ScGdO2 (#166) by LDA+U -> largest single-site spin moment (m_max) 6.863 μB
Gd2Si2O7 (#12), +0.75% biaxial strain in the (100) plane by HSE06 -> largest single-site spin moment (m_max) 6.935 μB, strain energy per atom 0.896 meV/atom, mean in-plane normal stress in the tension-positive convention 1.425 GPa
CrInO2 (#166) by HSE06 -> largest single-site spin moment (m_max) 2.636 μB
Sn2CrTiO8 (#71) by optB88-vdW+U -> largest single-site spin moment (m_max) 2.095 μB
FeLiO2 (#12) by GGA-PBEsol -> largest single-site spin moment (m_max) 0.953 μB; vs experiment: FeLiO2 (tetragonal, I41/amd): ordered moment 4.5 μB (for Fe, 77 K)
Cr2Se3 (R-3c) by rSCAN -> largest single-site spin moment (m_max) 3.176 μB; vs experiment: Cr2Se3 (R-3): ordered moment 2.6 μB (for Cr, 6.5 K, quoted from the magnetic structure study of Adachi et al.)
paramontroseite VO2, -1% biaxial strain in the (001) plane by HISS -> largest single-site spin moment (m_max) 0.869 μB, strain energy per atom 2.084 meV/atom, mean in-plane normal stress in the tension-positive convention -2.785 GPa
PtMnBr6 (#148) by PBEsol+SOC (remark: not the ground state) -> largest single-site spin moment (m_max) 4.245 μB, highest atom-resolved orbital moment m_L in absolute value 0.029 μB
NdCsO2 (#166) by r2SCAN+SOC -> largest single-site spin moment (m_max) 2.657 μB, highest atom-resolved orbital moment m_L in absolute value 0.567 μB
RbOsF6 (R-3m) by MS-B86bl -> largest single-site spin moment (m_max) 2.246 μB
CoBaSO (#11) by GGA-PBEsol -> largest single-site spin moment (m_max) 1.728 μB; vs experiment: CoBaSO (orthorhombic, BaZnSO type, Cmcm): ordered moment 2.75 μB (for Co, neutron powder diffraction)
rhombohedral FeBiO3, -1% biaxial strain in the (10-10) plane by r2SCAN+rVV10 -> largest single-site spin moment (m_max) 3.867 μB, strain energy per atom 1.219 meV/atom, mean in-plane normal stress in the tension-positive convention -1.613 GPa; vs experiment: FeBiO3 (R3c): ordered moment 3.9 μB (for Fe, give or take 0.2, including the spin that spreads onto neighbouring oxygen, at 5 K, by inelastic neutron scattering, on a single crystal)
MoSrF6 (#149), +1.6% biaxial strain in the (11-20) plane, other dimensions held by HLE17 -> largest single-site spin moment (m_max) 1.791 μB
CoC2N2S2 (#12), at 1.5 GPa by rVV10 -> largest single-site spin moment (m_max) 0.776 μB; vs experiment: CoC2N2S2 (C2/m): ordered moment 3.02 μB (for Co, at 1.5 K, by neutron diffraction, on a powder)
AuO2F6 (P-1), at 4 GPa by rVV10 -> largest single-site spin moment (m_max) 0.317 μB
TiGa3InSb5 (#160) by HSE06 -> largest single-site spin moment (m_max) 1.078 μB